DFT results

As measured, ZnCu2I4 (I-42m) has a band gap of 3.1 eV (film, optical absorption).
Task: estimate the OFR2 result for ZnCu₂I₄ (P4̄2m, tetragonal).
Answer: calculated largest gap near EF 1.488 eV and calculated E_gap (HOMO-LUMO) 1.488 eV

Q: What does HSE06 give for PtNiTa₄ (I422, tetragonal)?
A: The cell volume per atom is 16.5 A^3/atom.